{"formula": "AlY2Sc", "sg": "P4/mmm, tetragonal", "xc": "r²SCAN", "density ρ [g/cm^3]": 3.902, "mean NN distance [angstrom]": 3.220, "lattice parameter a [angstrom]": 3.482, "cell length c [angstrom]": 8.765, "average Al-site bond length (12 nearest neighbors) [angstrom]": 3.254}
{"formula": "RbNa2BiBr6", "sg": "R3", "xc": "PBEsol+D3(BJ)", "effective mass of electrons [m₀]": 1.18}
{"formula": "GaN", "sg": "P42/mnm, tetragonal", "xc": "GGA-PBEsol", "lowest optical phonon frequency at Γ (imaginary shown as negative) [cm⁻¹]": 76.78, "lattice thermal conductivity (κxx + κyy + κzz)/3 at 300 K [W/m·K]": 138.7, "phonon thermal conductivity κph in the plane normal to c at 300 K [W/m·K]": 125.1, "lattice contribution to the c-axis thermal conductivity at 300 K [W/m·K]": 165.7, "Tr(κL)/3 at 300 K with zero isotopic mass variance [W/m·K]": 149.3, "measured": "GaN (P63mc): thermal conductivity = 210 W/(m K) (300 K), thermal conductivity = 2 W/(cm K) (single crystal, 1e+18 carriers per cm³, in the basal plane, 298 K, n-type, laser flash), thermal conductivity = 200 W/(m K) (along c)"}
{"formula": "CdZn7S5Se3", "sg": "P3m1", "xc": "r2SCAN+D3(BJ)-ATM", "average high-frequency dielectric constant": 5.799, "static refractive index n(0) averaged over directions": 2.408}